According to PBE, MoNbZr₂C₄ (No. 12) has a theoretical VBM–CBM gap of 0.0 eV.

According to PBE, the (101̄0) facet of AuPt (No. 166) (thickness t = 6.5 Å) has a theoretical VBM–CBM gap of 0.0 eV. In the lab, bulk Au0.5Pt0.5 (alloy) shows a band gap of 0 eV (metallic, no gap).

At the PBE0@PBE level, a 2D sheet of ordered BiSbSe₀.₅TeS₁.₅ shows a theoretical VBM–CBM gap of 1.4 eV.

At the PBE+D3(BJ) level, the (100) surface of rutile GeO2 (P42/mnm) (17.7 Å film) shows a theoretical VBM–CBM gap of 1.9 eV. In experiments on bulk GeO2 (rutile, P42/mnm), the band gap is 4.68 eV (10 K, optical absorption).

At the HSE06@PBE level, the (112̄0) facet of BeSiP₂ (No. 160) (thickness t = 10.8 Å) shows a theoretical VBM–CBM gap of 0.8 eV.

At the PBEsol level, ordered Al₀.₇₅In₀.₂₅Sb (No. 215) shows a theoretical VBM–CBM gap of 0.8 eV.

At the HSE06@PBE level, a 2D sheet of WSTe (No. 164) (3-layer) shows a theoretical VBM–CBM gap of 0.8 eV.

According to LDA, InAlGaScO₆ (No. 146) has a theoretical VBM–CBM gap of 3.3 eV.